{"compound": "SnTi2PbO6", "space_group": "Amm2, no. 38", "method": "HSE06", "computed band gap [eV]": 2.60}
{"compound": "RuV5Ge2", "space_group": "P-4m2, no. 115", "system": "ε_[100] = -1.6%, uniaxial", "method": "HSE06", "computed band gap [eV]": 0.00}
{"compound": "Sn3Co2", "space_group": "C2/m, no. 12", "method": "BEEF-vdW", "computed band gap [eV]": 0.00}
{"compound": "Cu3Zr5", "space_group": "P4/mmm, no. 123", "system": "under biaxial strain of +0.5% in the (001) plane", "method": "PBEsol", "computed band gap [eV]": 0.00}
{"compound": "CsVCl3", "space_group": "P63/mmc", "system": "+1% biaxial strain in the (0001) plane", "method": "HSE06", "remark": "doubtful: the run may have ended in a false, metastable or unconverged electronic or spin state", "computed band gap [eV]": 0.00}
{"compound": "TaAuBr6", "space_group": "R-3, no. 148", "system": "at a pressure of 8 GPa", "method": "WC", "computed band gap [eV]": 0.71}
{"compound": "C4H8N2O2Se", "space_group": "P-1, no. 2", "method": "LDA", "computed band gap [eV]": 2.37}
{"compound": "SnGa2NiAg2La3", "space_group": "Ima2, no. 46", "method": "HSE06", "computed band gap [eV]": 0.00}
{"compound": "ZnPbSrSb2", "space_group": "Cmc21, no. 36", "method": "PBEsol", "computed band gap [eV]": 0.00}
{"compound": "MnFe3B4", "space_group": "C2/c", "method": "r2SCAN", "computed band gap [eV]": 0.00}
{"compound": "defect chalcopyrite Al2CdSe4", "space_group": "I-4, no. 82", "method": "r2SCAN", "computed band gap [eV]": 2.65, "measured": "band gap = 3.07 eV (single crystal, 85 K, transmittance and reflectance)"}
{"compound": "Pb7Se3Te4", "space_group": "R-3m, no. 166", "system": "ε_[0001] = -0.8%, uniaxial", "method": "PBEsol", "computed band gap [eV]": 0.44}